Computed values

Calculations on ordered PtSi₀.₂₅Ge₀.₇₅ in Pm, #6 (+1% biaxial strain in the (100) plane) with PBEsol yield a D(E) averaged from about 0.2 eV below to about 0.2 eV above EF of 0.258 states/eV per atom, an E_strain of 2.141 meV/atom and an average in-plane stress (tensile positive) of 2.218 GPa. Calculations on K1 Nb2 O6 Rb1 in P4/mmm, #123 (-1.6% uniaxial strain along [001]) with PBEsol yield a computed band gap of 1.49 eV. With r2SCAN, we obtain for Ba2TaOsO6 in P4/mmm an atomic volume of 13.5 Å3/atom. Calculations on ordered Zr₀.₅Ti₀.₅N in P4/mmm, #123 with PBE yield an enthalpy of formation of -1.69 eV per atom. Calculations on a two-dimensional (2D) nanosheet of Al1 Ga1 Mn1 S4 with PBE (remark: not the ground state; doubtful) yield a work function Φ of 3.63 eV. Calculations on Lu1 Rb1 Se2 in R3̄m, #166 (+1.5% uniaxial strain along [0001]) with PBEsol yield an atomic volume of 29.1 Å3/atom. As measured, unstrained Lu1 Rb1 Se2 (R-3m) has a volume of 29.06 Å³/atom (153 K, diffraction). With SevenNet-l3i5 (machine-learned potential), we obtain for C1 O6 Si2 in C2, #5 an enthalpy of formation of -2.12 eV per atom. Calculations on stishovite (SiO₂) in P4₂/mnm, #136 with PBE+D3(BJ) (remark: doubtful: it includes the strain energy of another functional's geometry) yield an enthalpy of formation of -2.74 eV per atom. Measurements on SiO2 (P42/mnm) find a formation enthalpy of -874.4 kJ/mol (stishovite, 298 K). With PET-MAD-S 1.6 (machine-learned potential), we obtain for PaIr3 in Pm-3m (+2.4% biaxial strain in the (001) plane) a lowest optical-branch frequency at the BZ center (negative for an imaginary mode) of 87.65 1/cm. Calculations on rutile-type RuO₂ (+1% uniaxial strain along [001]) with GFN1-xTB (tight binding) yield an E_strain of 0.694 meV/atom and a longitudinal stress in uniaxial tension (+) or compression (−) of 2.546 GPa. With GFN1-xTB (tight binding), we obtain for hexagonal close-packed Ti a lowest optical-branch frequency at the BZ center (negative for an imaginary mode) of 151.9 1/cm. Calculations on Co6 Fe1 Mn1 in P4/mmm, #123 with PBE (remark: doubtful) yield a magnetic moment of 0.92 μ_B/atom. With PBE0@PBE, we obtain for Bi1 I1 Te1 in P2₁/c, #14 (on the lattice of AuTeI) a computed minimum direct energy gap of 1.438 eV. As measured, unstrained Bi1 I1 Te1 (P-3m1) has a band gap of 0.38 eV. Calculations on ordered LuIn₁.₅Ga₁.₅ in Pmm2, #25 with LAK (remark: doubtful) yield a D(E) averaged from about 0.2 eV below to about 0.2 eV above EF of 0.350 states/eV per atom. Calculations on Br1 Cu1 in Fm3̄m, #225 with GFN1-xTB (tight binding) yield an atomic volume of 19.9 Å3/atom. Experiment gives Br1 Cu1 (F-43m) a volume of 23.09 Å³/atom (diffraction). Calculations on Ba2 O6 Sn1 Zr1 in P4/mmm, #123 (+1.2% biaxial strain in the (001) plane) with MACE-MPA-0 (machine-learned potential) yield an E_strain of 3.737 meV/atom and an average in-plane stress (tensile positive) of 3.225 GPa. Calculations on rhodochrosite (MnCO₃) (-1% biaxial strain in the (10-10) plane) with MACE-MPA-0 (machine-learned potential) yield an atomic volume of 10.9 Å3/atom. Experimentally, unstrained MnCO3 (R-3c) has a volume of 10.29 Å³/atom (295 K, diffraction). Calculations on Ge1 N8 Si2 Sn3 in Pm, #6 (-1.5% biaxial strain in the (001) plane) with PET-OMAD-S (machine-learned potential) yield an atomic volume of 13.4 Å3/atom. Calculations on Pt3TeSe5 in P31m (+3% uniaxial strain along [11-20], other dimensions held) with LDA yield a D(E) averaged from about 0.2 eV below to about 0.2 eV above EF of 0.297 states/eV per atom. With LDA, we obtain for Pb1 S1 Se1 Sn1 in R3m, #160 (+1.6% biaxial strain in the (0001) plane) an E_strain of 3.401 meV/atom and an average in-plane stress (tensile positive) of 1.302 GPa. With PBE, we obtain for Li16 N8 Nb2 O1 in R3̄, #148 (remark: doubtful) a directional harmonic mean hole mass ⟨1/mh*⟩⁻¹ of 2.961 m_e. Calculations on ordered Ta₀.₂₅Nb₀.₇₅P in C2, #5 with rev-vdW-DF2 yield an atomic volume of 15.9 Å3/atom. With PBEsol, we obtain for Pd3 Rb2 Se4 in Fddd, #70 (+2% uniaxial strain along [010]) a lattice parameter a of 6.282 Å, a lattice constant b of 11.30 Å, a unit cell dimension c of 26.89 Å, a calculated density of 5.609 g/cm^3, a mean nearest-neighbor separation of 2.709 Å and a minimum first-shell coordination distance d_min of Rb of 3.606 Å. In experiments on Pd3 Rb2 Se4 (Fddd), a = 11.076 Å (Guinier X-ray powder diffraction, on the paper's own axes). With PBE, we obtain for C1 La1 Re2 Si1 in Cmcm, #63 an atomic volume of 16.6 Å3/atom. Calculations on Fe2CoNi in I-4m2 (+1.2% uniaxial strain along [110]) with PBEsol yield a D(E) averaged from about 0.2 eV below to about 0.2 eV above EF of 0.893 states/eV per atom, a mean magnitude of the group velocity on the Fermi surface of 2.825 10⁵ m/s, a spin polarisation in the vicinity of the Fermi level of -47.21 %, a maximum local spin moment of 2.542 μ_B, an E_strain of 1.121 meV/atom and a longitudinal stress in uniaxial tension (+) or compression (−) of 2.967 GPa. Calculations on FeCo4Ni3 in P-4m2 with MACE-MPA-0 (machine-learned potential) yield an enthalpy of formation of -0.01 eV per atom. With r2SCAN, we obtain for SrTiO3 in I4/mcm (on the lattice of SrZrO3) (remark: doubtful) an electron band mass of 0.72 m_e. When unstrained SrTiO3 (I4/mcm) is measured, the electron mass is 1.5 m_e (single crystal, quantum oscillations). Calculations on Ge1 O8 Si1 Ti2 in Imm2, #44 (-3% biaxial strain in the (001) plane) with rigid-ion Morse (force field) yield an E_strain of 26.09 meV/atom and an average in-plane stress (tensile positive) of -15.25 GPa. Calculations on a two-dimensional (2D) nanosheet of Cl1 Sc1 Te1 with HSE06 yield a computed minimum direct energy gap of 3.063 eV. Calculations on Cd1 Ni2 Ru1 in Fm3̄m, #225 with vdW-DF yield a magnetic moment of 0.62 μ_B/atom. With r2SCAN, we obtain for rock-salt RbCl in Fm-3m a static dielectric constant ε0 of 4.8. In experiments on it, the static permittivity is 5.1. With vdW-DF-C09, we obtain for NiAs-type TiS (-1.5% uniaxial strain along [11-20]) an atomic volume of 14.4 Å3/atom. In experiments on unstrained TiS (P63/mmc), the volume is 15.18 Å³/atom (diffraction).